CdHfZn4 [P6/mmm] | r2SCAN | near-Fermi-level density of states (DOS, window half-width ≈ 0.2 eV): 0.275 states/eV per atom | direction-averaged ω_p: 5.749 eV | free-carrier plasma energy in the ab plane: 5.426 eV | ħω_p,c: 6.346 eV | direction-averaged ρλ: 13.35 10⁻¹⁶ Ω m² | product of resistivity and electron mean free path in the ab plane: 14.43 10⁻¹⁶ Ω m²
La2O3 [P42/mcm] | r2SCAN | volume per atom: 19 Å³ per atom; vs observed: La2O3 (Ia-3): volume = 18.62 Å³/atom (diffraction)